DFT results

Compound & Symmetry & System & Theory & Remark & Maximum zone-center phonon frequency (no LO-TO splitting) [cm^-1] & measured \\
\hline
WZ GaAs & - & -2.4% biaxial strain in the (0001) plane & PBE+D3(BJ) & without LO-TO splitting & 283 & GaAs (P63mc): highest zone-centre phonon 267 cm⁻¹ (nanostructure, Raman scattering at room temperature) \\
Na$_2$TaNbO$_6$ & R$\bar{3}$ & - & MACE-MPA-0 (machine-learned potential) & without LO-TO splitting & 908 & - \\
MoCrS$_4$ & P$\bar{6}$m2 & +2.4% biaxial strain in the (0001) plane & PBE+D3(BJ) & without LO-TO splitting & 484 & - \\
Y2Sc3GaN6 & Cm & - & MACE-MPA-0+D3(BJ) (machine-learned potential) & without LO-TO splitting & 636 & - \\
CdZnSSe & R3m & +1% biaxial strain in the (0001) plane, other dimensions held & Stillinger-Weber (force field) & without LO-TO splitting & 416 & - \\
Cd$_5$S$_2$Se$_2$Te & I$\bar{4}$m2 & -1.5% uniaxial strain along [001] & DFT-PBEsol & without LO-TO splitting & 266 & - \\
ordered In$_{0.5}$Al$_{0.5}$Sb & P$\bar{4}$m2 & -1.5% biaxial strain in the (001) plane & DFT-PBE & without LO-TO splitting & 306 & - \\
YLuAl₂O₆ & P-3m1 & (0001) biaxial strain, ε∥ = -3.6%, ε⊥ = 0 & DFT-PBEsol & without LO-TO splitting & 890 & - \\
Y2O2Se & P-3m1 & -2% uniaxial strain along [0001] & DFT-PBE & without LO-TO splitting & 453 & - \\
TiAl & P-6m2 & +1.6% biaxial strain in the (11-20) plane, other dimensions held & EAM (force field) & without LO-TO splitting & 256 & - \\
YGaN$_2$ & I4$_1$/amd & - & DFT (r2SCAN) & without LO-TO splitting & 647 & - \\
BN & P-6m2 & - & GFN1-xTB (tight binding) & without LO-TO splitting & 1255 & BN (hexagonal, AA' stacking, P63/mmc): highest zone-centre phonon 1366 cm⁻¹ (Raman spectroscopy) \\
monoclinic InSe & C2/m & - & PBE+D3(BJ) & without LO-TO splitting & 212 & InSe (gamma (layered), R3m): highest zone-centre phonon 227 cm⁻¹ (Raman) \\
defect chalcopyrite ZnIn$_2$Te$_4$ & - & at 1.5 GPa & PET-OMat-S (machine-learned potential) & without LO-TO splitting & 178 & ZnIn2Te4 (I-4) at ambient pressure: highest zone-centre phonon 171 cm⁻¹ (far-infrared reflectivity) \\
Na$_2$MgZnAs$_2$ & P$\bar{4}$m2 & -2% biaxial strain in the (001) plane & DFT (LDA) & without LO-TO splitting & 334 & - \\
Sr$_2$CaO$_3$ & P$\bar{3}$m1 & - & rigid-ion Morse (force field) & without LO-TO splitting & 506 & - \\
LaAgO2 & R-3m & - & DFT-PBEsol & without LO-TO splitting & 580 & - \\
TiN & - & -1.5% biaxial strain in the (110) plane & GFN1-xTB (tight binding) & without LO-TO splitting & 323 & - \\
PbTi2HfS6 & P4/mmm & - & SevenNet-0 (machine-learned potential) & doubtful: it relaxed to a cell whose proportions differ from the given one's by over 8%; without LO-TO splitting & 437 & - \\
zinc-blende Si$_{0.5}$Ge$_{0.5}$ & F$\bar{4}$3m & - & MACE-MPA-0 (machine-learned potential) & without LO-TO splitting & 316 & Si0.5Ge0.5 (diamond-type random alloy, Fd-3m): highest zone-centre phonon 490 cm⁻¹ (film, 300 K, Raman scattering) \\
AgHF2 & R-3m & on the lattice of NaHF2 & DFT-PBE & without LO-TO splitting & 1735 & - \\
Tl$_2$AuCuO$_2$ & C2/m & - & DFT (r2SCAN) & without LO-TO splitting & 622 & - \\
TiSnS$_4$ & P2/m & on the lattice of HfSnS4 & rVV10 & without LO-TO splitting & 305 & - \\
Sn$_2$N$_2$S & P6$_3$/mmc & - & RPBE & without LO-TO splitting & 527 & - \\
In$_2$AlSb$_2$As & P3m1 & +1.2% biaxial strain in the (0001) plane & DFT (r2SCAN) & without LO-TO splitting & 346 & - \\
epsilon-FeSi & P213 & - & PET-OMat-S (machine-learned potential) & without LO-TO splitting & 467 & highest zone-centre phonon 436 cm⁻¹ (cubic B20, Raman scattering) \\
1T-NiTe$_2$ & P$\bar{3}$m1 & -0.75% biaxial strain in the (10-10) plane & DFT (LDA) & without LO-TO splitting & 229 & - \\
MoSe$_2$ & - & 2D sheet & PET-MAD-S 1.6+D3(BJ) (machine-learned potential) & without LO-TO splitting & 354 & - \\
Cd$_6$Se$_5$Te & R3 & - & MACE-MPA-0 (machine-learned potential) & without LO-TO splitting & 167 & - \\
ordered Na$_{0.5}$Li$_{0.5}$C & Imm2 & - & r²SCAN+D3(BJ) & without LO-TO splitting & 1921 & - \\
C & Fd-3m & - & CHGNet 0.3.0 (machine-learned potential) & without LO-TO splitting & 985 & highest zone-centre phonon 1332.3 cm⁻¹ (diamond, triply degenerate, only first-order mode, Raman) \\
WMoS$_2$Se$_2$ & P$\bar{6}$m2 & +3% biaxial strain in the (0001) plane & PBE+D3(BJ) & without LO-TO splitting & 439 & - \\